We ran HSE06 on ErCuW2O8 (#2) and found that its volume is 12.8 Å^3/atom.

We ran r2SCAN on Ce2Te3(100) (#62) and found that its r2SCAN energy change on adsorption of H2 without dissociation is -0.11 eV.

When Zr8C3O2 (C2/m) is calculated with r2SCAN, the bulk elastic modulus is 170 GPa.

When double perovskite Ba2MgTeO6 is calculated with HSE06, the net spin moment is 0.00 μB per atom.

We ran optB86b-vdW on 1T-TiSeS (#156) and found that its volume is 20.2 Å^3/atom.

When Na2BaSi2O6 (P21) is calculated with an optimally tuned hybrid with spin-orbit coupling, the calculated bandgap energy is 8.20 eV.

We ran r2SCANh on TiSn2O4 (P42/mbc) and found that its calculated smallest direct band-gap energy E_g,dir is 1.91 eV, its calculated E_g (with SOC) is 1.86 eV, its mass density is 5.42 g/cm^3 and its formation energy with respect to competing phases is 38 meV atom⁻¹. When it is measured, the optical gap is 1.5 eV (roughly, the onset of the photovoltage, at an unstated temperature, by surface photovoltage spectroscopy, on a powder) and the band gap is 1.5 eV (powder, surface photovoltage spectroscopy).

We ran r2SCAN on the (102) surface of Ti5Hg3 (P4/mmm) and found that its surface energy per unit area is 1.57 J/m2.